rhombohedral LuVB2O6 [R-3, no. 148]
functional: PBE+U
volume: 10.3 Å³/atom

monoclinic Mo2ReS6 [Cm, no. 8], (001) biaxial strain, ε = -1.5%
functional: PBE+D3(BJ)
volume: 16.7 Å³/atom

4H-germanium carbide, initial structure: P63mc
functional: MACE-MPA-0 (machine-learned potential)
volume: 12.4 Å³/atom

monoclinic La2Co3Si2 [P21/c, no. 14]
functional: DFT-PBE
volume: 18.4 Å³/atom

rhombohedral calcium tin oxide [R3m, no. 160], P = 8 GPa
functional: DFT-PBEsol
volume: 12.6 Å³/atom
observed: CaSnO3 (Pm-3m) at ambient pressure: volume 10.97 Å³/atom (diffraction)

CdI2-type platinum(IV) selenide, [1-100] axis strained uniaxially by +2.4%
functional: DFT (LDA)
volume: 20.1 Å³/atom
observed: unstrained PtSe2 (P-3m1): volume 20.18 Å³/atom (diffraction)

chalcopyrite CdSnSb2, (001) biaxial strain, ε = +1.5%
functional: PET-MAD-S 1.6 (machine-learned potential)
volume: 35.3 Å³/atom

tetragonal Cd2Sn2Se3S [I4/mmm, no. 139], P = 1 GPa
functional: DFT (LDA)
volume: 22.5 Å³/atom

trigonal iridium(IV) sulfide [P-3m1, no. 164]
functional: PBE+D3(BJ)
volume: 16.8 Å³/atom
observed: IrS2 (Pnma): volume 16.54 Å³/atom (diffraction)

InGa3O6 [R3], +2.4% uniaxial strain along [0001]
functional: PBE+D3(BJ)
volume: 10.9 Å³/atom

H2NiO2 [P-3m1], -0.75% biaxial strain in the (0001) plane
functional: rev-vdW-DF2
volume: 7.5 Å³/atom
observed: unstrained H2NiO2 (P-3m1): volume 7.80 Å³/atom (293 K, diffraction)

orthorhombic Ga2SiO5 [Pnma, no. 62]
functional: SevenNet-0 (machine-learned potential)
volume: 11.7 Å³/atom

tetragonal Co2GaAl [P4/mmm, no. 123], [110] axis strained uniaxially by +2%
functional: DFT-PBEsol
volume: 11.5 Å³/atom

rock-salt SrTe [Fm-3m]
functional: DFT-r2SCAN
volume: 37.8 Å³/atom

monoclinic YScGaN3 [Cm, no. 8], (001) biaxial strain, ε = -1%
functional: PET-OMAD-S (machine-learned potential)
volume: 11.6 Å³/atom

In4PAs3 [Amm2]
functional: PET-MAD-S 1.6 (machine-learned potential)
volume: 27.7 Å³/atom

rhombohedral Y2MnAlO6 [R-3, no. 148]
functional: PET-OMat-S (machine-learned potential)
volume: 11.0 Å³/atom

tetragonal diplatinum silicide [I4/mmm, no. 139], (110) biaxial strain, ε = +2.4%
functional: DFT-PBEsol
volume: 15.8 Å³/atom
observed: unstrained Pt2Si (I4/mmm): volume 15.49 Å³/atom (diffraction)

rutile-type vanadium difluoride
functional: PW91
volume: 12.7 Å³/atom
observed: volume 12.44 Å³/atom (diffraction)

tetragonal CaSnGe2 [P4/mmm, no. 123]
functional: DFT-PBEsol
volume: 21.6 Å³/atom

Pb8Cd2S5Te5 [Cm], -2% uniaxial strain along [100]
functional: SevenNet-0 (machine-learned potential)
volume: 30.3 Å³/atom

monoclinic Ga8PAs7 [Cm, no. 8]
functional: GFN1-xTB (tight binding)
volume: 23.8 Å³/atom

trigonal SnGeSi2O8 [P3, no. 143], P = 4 GPa
functional: DFT-r2SCAN
volume: 16.6 Å³/atom

Cd3SeTe2 [Cm], +1% uniaxial strain along [001]
functional: MACE-MPA-0 (machine-learned potential)
volume: 34.5 Å³/atom

3C-SiC [F-43m], +1.5% biaxial strain in the (001) plane
functional: GFN1-xTB (tight binding)
volume: 11.5 Å³/atom
observed: unstrained SiC (F-43m): volume 10.35 Å³/atom (diffraction)

trigonal WMoS3Te [P3m1, no. 156], (0001) biaxial strain, ε = +1%
functional: DFT (LDA)
volume: 18.8 Å³/atom

B2 nickel monoaluminide [Pm-3m, no. 221], (111) biaxial strain, ε = +1.5%
functional: rSCAN
volume: 11.9 Å³/atom
observed: unstrained NiAl (Pm-3m): volume 11.96 Å³/atom (diffraction)

cubic CsTlF3 [Fm-3m, no. 225]
functional: DFT-r2SCAN
volume: 21.9 Å³/atom

AlB2-type molybdenum diboride, (0001) biaxial strain, ε = -1%
functional: DFT-PBEsol
volume: 8.5 Å³/atom
observed: unstrained MoB2 (P6/mmm): volume 8.36 Å³/atom (diffraction)

rhombohedral MoReS4 [R3m, no. 160], P = 6 GPa
functional: optB88-vdW
volume: 16.7 Å³/atom

Mn3SnN [P-4m2]
functional: DFT-PBE
volume: 12.2 Å³/atom

orthorhombic TaReB [Fmmm, no. 69]
functional: MACE-MPA-0 (machine-learned potential)
volume: 12.4 Å³/atom